Calculated properties

[GGA-PBE] smithsonite (ZnCO3) in R-3c, -3% biaxial strain in the (10-10) plane: lattice constant c = 14.83 Å, density = 4.409 g/cm³, mean distance to the nearest neighbour = 1.448 Å, shortest distance from Zn to its first shell of neighbours = 2.070 Å, longest distance from Zn to its first shell of neighbours = 2.165 Å; vs experimental value: unstrained ZnCO3 (smithsonite, R-3c): a = 4.66, c = 14.99 Å, density = 4.35 g/cm³
[MACE-MPA-0 (machine-learned potential)] VPtNi in Pmmm, -1.5% biaxial strain in the (001) plane: volume = 12.9 Å³/atom
[r²SCAN] PdAu7 in Fm-3m: formation energy = -0.05 eV/atom
[PBEsol+D3(BJ)] HgCd2SeTe2 in I-4m2: shear modulus (Hill average) = 13.19 GPa, Young's modulus (Hill average) = 36.47 GPa, elastic constant C11 = 72.94 GPa, elastic constant C12 = 35.39 GPa, elastic constant C13 = 46.88 GPa, elastic constant C33 = 59.93 GPa
[GGA-PBEsol] rutile FeF2, cell parameters taken from MnF2: net magnetic moment = 1.33 μB/atom; vs experimental value: FeF2 (amorphous): saturation moment per atom = 1.3 μB (film, approximate; saturated at high field, below 21 K, magnetization)
[r²SCAN] Sr2ScNbO6 in I4/m (remark: doubtful): mean electron effective mass = 0.79 m_e
[rVV10] hexagonal NbWTe4 in P-6m2: lattice constant a = 3.665 Å, lattice constant c = 14.12 Å, density = 7.960 g/cm³, mean distance to the nearest neighbour = 2.804 Å
[HSE] ThTi2O6 in C2/c, -1% uniaxial strain along [010]: calculated smallest direct gap = 5.052 eV
[SevenNet-0 (machine-learned potential)] wurtzite GaP in P6_3mc, +1.6% equibiaxial strain in (10-10): volume = 21.2 Å³/atom; vs experimental value: unstrained GaP (F-43m): volume = 20.24 Å³/atom (diffraction)
[GGA-PBE] tetragonal Ba3TaRu2O9 in P4/mmm (remark: not the ground state): spin polarisation near the Fermi level = -24.30 %
[GGA-PBEsol] monoclinic TiIrSi2 in P2_1/m: volume = 14.0 Å³/atom
[EAM (force field)] CoNiAl in P3m1 (remark: doubtful: it relaxed to a cell whose proportions differ from the given one's by over 8%): elastic constant C44 = 30.62 GPa, Poisson's ratio (Hill average) = 0.316, longitudinal speed of sound in a polycrystal = 4.657 km/s, transverse speed of sound in a polycrystal = 2.414 km/s, elastic Debye temperature = 345.7 K
[GGA-PBEsol] inverse trirutile Mn2TeO6 in P4_2/mnm: volume = 10.5 Å³/atom
[GGA-PBE] trigonal AlB5N3P3 in P3m1 (remark: doubtful: it includes the strain energy of another functional's geometry): formation energy = 0.01 eV/atom
[GGA-PBE] BaSrF4 in P4/mmm, -1% biaxial strain in the (100) plane: energy relative to the unstrained cell = 1.186 meV/atom, mean in-plane stress, positive in tension = -1.039 GPa
[GGA-PBE] HfZrO4 in P21, -1.6% biaxial strain in the (100) plane: lattice constant a = 5.226 Å, lattice constant b = 5.134 Å, lattice constant c = 5.266 Å, density = 7.957 g/cm³, mean distance to the nearest neighbour = 2.078 Å, shortest distance from Hf to its first shell of neighbours = 2.039 Å